PET-MAD-S 1.6+D3(BJ) (machine-learned potential) run on NbCl₄ (C2/m) finished: E_form = -1.6 eV/atom [measured: formation enthalpy = -694.5 kJ/mol, or -1.44 eV/atom (298 K)]
GGA-PBEsol run on VW3 (Cmmm), (010) surface, 6.7 Å film finished: workfunction = 5.0 eV
HSE06@PBE run on CdBiS₂Br (C2/m), (010) face, 4.0 Å film finished: electron affinity = 3.7 eV
GGA-PBE run on Hf₄C₃N (Pm-3m) finished: average volume per atom = 12 Å³/atom
GGA-PBE run on InGa₂AlP₄ (Cm), (010) face, 7.9 Å film finished: electron affinity = 4.1 eV
r²SCAN run on InGa₅As₆ (P3m1), Ga-site Zn (site 2 of 5), 1 in 20 finished: substitutional energy = 0.6 eV
GGA-PBEsol run on SiO₂, (0001) film, about 13 Å thick, with Se for the outermost O finished: valence band maximum below the vacuum level = 6.5 eV
r²SCAN run on Nb₅VAs₂ (P-4m2) finished: E_form = -0.4 eV/atom
PBE+D3(BJ) run on ordered MoS₁.₅Se₀.₅ (Pm) finished: unit cell dimension a = 7.098 Å, b-axis length = 3.185 Å, c-axis lattice parameter = 9.614 Å, density = 5.681 g/cc, mean distance to the closest neighbouring atom = 2.417 Å, angle β between the conventional lattice vectors a and c = 99.08 deg
PBE+D3(BJ) run on ordered MoSe₁.₅Te₀.₅ (Cm), sheet, 1 layer finished: E_form = -0.5 eV/atom
MS2 run on RuNiSi₂ (Pmn2₁), neutral Ru vacancy, 32-atom cell finished: calculated HOMO-LUMO gap = 0.000 eV
PBEsol0 run on AlBN2, (11-20) film, about 8 Å thick ({110} on the underlying cubic axes), with As for the outermost Al finished: valence band maximum below the vacuum level = 7.2 eV
GW (G₀W₀@PBE) run on SiSeS (I2₁2₁2₁) finished: calculated energy gap = 3.8 eV
LDA run on HfTiGeSi₃ (C2), (100) face, 4.3 Å film finished: DOS near EF (about ±0.2 eV) = 0.576 states/eV per atom
GGA-PBE run on ordered W₀.₅Mo₀.₅Si₂ (C2/m), (100) face, 15.6 Å film finished: DOS near EF (about ±0.2 eV) = 0.294 states/eV per atom
vdW-DF2 run on TiSe, (100) film, about 10 Å thick finished: DOS near EF (about ±0.2 eV) = 0.798 states/eV per atom
PBE+D3(BJ) run on ZrPtS₂Se₂ (Pm), sheet, 2 layers (remark: doubtful) finished: valence band maximum below the vacuum level = 5.4 eV
PBE+D3(BJ) run on TaWSSe₃ (P3m1), neutral Ta vacancy, 24-atom cell, from the pure elements finished: defect formation energy = 4.5 eV
PW91 run on Mg₂ZnHgSeTe₃ (Aem2) finished: calculated energy gap = 0.9 eV
rev-vdW-DF2 run on SnGeSSe (P2₁/m), sheet, 1 layer finished: mean distance to the closest neighbouring atom = 2.549 Å, thickness between the outermost atoms = 8.183 Å, unit cell dimension a = 3.985 Å, b-axis length = 4.304 Å
rev-vdW-DF2 run on Si₂GeC (P3m1) (remark: doubtful: it includes the strain energy of another functional's geometry) finished: energy relative to the composition-weighted average of SiC and SiGe in their P63mc forms = 473.8 meV/atom
r²SCAN run on ScInSi₂O₇ (C2) finished: average volume per atom = 12 Å³/atom
GGA-PBEsol run on CrMnAs₂, (010) film, about 12 Å thick (on the ordered crystal's own axes), with V for the outermost Cr finished: net magnetization = 0.8 Bohr magnetons per atom
GGA-PBE run on Pb7S6Se (C2/m) finished: Debye temperature derived from elastic moduli = 218.9 K
GGA-PBEsol run on Hg2MgS2Se (I-4m2), (100) surface, 8.4 Å film finished: valence band maximum below the vacuum level = 5.7 eV
r2SCAN+D4 run on rhombohedral Sb₂Te₃ (R-3m), Te-site Bi (3-fold site), under +3% of biaxial strain in the (0001) plane, 16.7% Bi finished: calculated HOMO-LUMO gap = 0.000 eV
GGA-PBEsol run on MgSiO₃ (C2/m), (001) face, 22.1 Å film finished: valence band maximum below the vacuum level = 6.1 eV
GGA-PBE run on NbMoAs2 (P21/m) finished: unit cell dimension a = 6.124 Å, b-axis length = 3.456 Å, c-axis lattice parameter = 6.529 Å, density = 8.140 g/cc, mean distance to the closest neighbouring atom = 2.555 Å, angle β between the conventional lattice vectors a and c = 90.67 deg
PBE+D4 run on zinc-blende AlSb, neutral Al-on-Sb antisite defect, 32-atom cell, Al-rich (remark: doubtful: it includes the strain energy of another functional's geometry) finished: defect formation energy = 2.2 eV
AM05 run on LaCu₂ (P6/mmm), (10-11) face, 5.3 Å film finished: workfunction = 1.6 eV
GGA-PBEsol run on Ba₂In₂O₅ (Ima2), neutral In vacancy (6-fold site), 36-atom cell (remark: doubtful: the moment doesn't fit the electron count, so bands are partly filled on this k-mesh) finished: calculated maximum gap around the Fermi energy = 1.558 eV, calculated HOMO-LUMO gap = 0.000 eV [measured: Ba2In2O5 (Ima2): optical gap = 2.94 eV (at an unstated temperature, by diffuse reflectance spectroscopy, on a polycrystal)]
GGA-PBEsol run on LiNiO₂ (I4₁/amd), (001) face, 6.3 Å film finished: DOS near EF (about ±0.2 eV) = 0.579 states/eV per atom